First-principles data

| compound | symmetry | system | lab value | functional | remark | result |
|---|---|---|---|---|---|---|
| rhombohedral LuAlO3 | #167 | - | - | GGA-PBE | - | highest zone-centre vibration of the computed cell 746.5 cm⁻¹ |
| SnGeTe4 | - | sheet | - | GGA-PBE | doubtful: it includes the strain energy of another functional's geometry | formation energy 0.03 eV/atom |
| trigonal YAl2Ge2(11-20) | #164 | 6.4 Å thick layer | - | LDA | doubtful: it includes the strain energy of another functional's geometry | surface energy 1.16 J/m2 |
| orthorhombic Hf3Zr2Sn | #25 | Na_Zr defect (site 3 of 3), 1-in-8 replacement | - | GGA-PBEsol | - | substitution energy 2.04 eV |
| hexagonal ZrWN2 | #174 | - | - | LDA | doubtful: it includes the strain energy of another functional's geometry | formation energy -1.40 eV/atom |
| BaSeO3 | P21/m | - | a = 4.677, b = 5.645, c = 6.851 Å (single crystal, single-crystal X-ray diffraction, on the paper's own axes) | GGA-PBEsol | - | density 5.155 g/cm³; mean distance to the nearest neighbour 1.924 Å; lattice constant a 4.645 Å; lattice constant b 5.642 Å; lattice constant c 6.793 Å; β of the conventional cell 107.0 ° |
| orthorhombic Nb2O5 | #55 | - | - | r²SCAN | - | lattice constant a 5.493 Å; lattice constant b 12.36 Å; lattice constant c 3.546 Å |
| Ga2AlP3 | Imm2 | - | - | GGA-PBEsol | - | volume 20.2 Å³/atom |
| fcc Co(001) | - | 6.9 Å thick layer | - | GGA-PBEsol | - | magnetic moment 1.70 μB/atom |
| rhombohedral WSSe | #160 | - | - | PET-OMAD-S+D3(BJ) (machine-learned potential) | - | volume 17.6 Å³/atom |
| Ba2GeSi | Amm2 | (010) surface, 7.5 Å film | - | GGA-PBEsol | - | surface energy 0.86 J/m2 |
| trigonal FeCo2(0001) | #164 | 18.2 Å thick layer | - | GGA-PBE | - | magnetic moment 1.93 μB/atom |
| ZrTiSi2 | Pmn21 | - | - | RPBE | - | theoretical band gap 0.00 eV |
| Ti2AlN | P63/mmc | neutral Ti vacancy, 32-atom cell | - | r²SCAN | - | density of states within about 0.4 eV of the Fermi level 0.409 states/eV per atom |
| monoclinic NbMo3As4 | #6 | Ge_As defect (site 1 of 4), 1 in every 16, with -1% equibiaxial strain parallel to (001) in the ordered crystal's frame | - | GGA-PBE | doubtful: it includes the strain energy of another functional's geometry | substitution energy 0.37 eV |
| TiSnS2Se2 | Pm | sheet, 1 layer | - | PBE+D3(BJ) | - | mean distance to the nearest neighbour 2.507 Å; height between the outermost atoms 3.034 Å; lattice constant a 3.537 Å; lattice constant b 6.446 Å |
| hexagonal Zr3O | #182 | V_Zr^{0} defect, 24-atom cell, Zr-rich growth conditions | - | GGA-PBE | doubtful: it includes the strain energy of another functional's geometry | formation energy 2.38 eV |
| trigonal PbSi5 | #156 | - | - | r²SCAN | - | density of states within about 0.4 eV of the Fermi level 0.110 states/eV per atom |
| HfSiO4 | Cmmm | (010) surface, 13.0 Å film | - | PW91 | - | electron affinity 5.70 eV |
| cubic Ta7W | #229 | V_W^{0} defect, supercell size: 32 atoms | - | GGA-PBE | - | mean outward shift of the defect site's first shell of neighbours -0.110 Å; largest shift of a host atom 0.110 Å |
| BaGeF6 | R-3m | - | volume = 13.63 Å³/atom (diffraction) | GGA-PBE | - | volume 14.6 Å³/atom |
| NaLi2N3O6 | Imm2 | - | - | GGA-PBEsol | - | highest zone-centre vibration of the computed cell 1351 cm⁻¹ |
| cubic SrSnO3 | - | - | SrSnO3 (Pnma): volume = 13.07 Å³/atom (diffraction) | rigid-ion Morse (force field) | - | volume 13.5 Å³/atom |
| orthorhombic CGeSi4(100) | #44 | 3.6 Å thick layer | - | GGA-PBEsol | - | ionization potential 4.38 eV |